Calculated properties

tetragonal CdMgNa2As2 [P-4m2, tetragonal] / DFT (r2SCAN) / V/N: 23.0 Å³/atom
tetragonal In2BaSb [P4mm, tetragonal] / HISS / V/N: 33.8 Å³/atom
Ga2Se2Te [I41md] / DFT (r2SCAN) / V/N: 29.2 Å³/atom; vs observed: volume = 28.26 Å³/atom (diffraction)
tetragonal SnRhIrTi [I-4m2, tetragonal] / hybrid DFT (HSE06) / V/N: 15.4 Å³/atom
MgO [Fm-3m], -1% uniaxial strain along [001] / PET-OMAD-S (machine-learned potential) / V/N: 9.3 Å³/atom; vs observed: unstrained MgO (Fm-3m): volume = 9.44 Å³/atom (diffraction)
trigonal Mg5Be3S6Se2 [P3m1, trigonal] / hybrid DFT (HSE06) / V/N: 20.2 Å³/atom
tetragonal Sn2ZrSc3 [P-4m2, tetragonal] / DFT-PBEsol / V/N: 22.9 Å³/atom
monoclinic GaTl3Sr2P4 [Cm, monoclinic] / hybrid DFT (HSE06) / V/N: 26.2 Å³/atom
Ca2TaNbO7 [Cm] / SevenNet-0 (machine-learned potential) / V/N: 16.6 Å³/atom
AlB2-type ZrB2 [P6/mmm] / optB86b-vdW / V/N: 10.2 Å³/atom; vs observed: volume = 10.18 Å³/atom (diffraction)
Ti2NbAu [Fm-3m] / r2SCAN+SOC / V/N: 16.5 Å³/atom
hexagonal AlNb4SiN2 [P-6m2, hexagonal] / DFT-PBEsol / V/N: 13.5 Å³/atom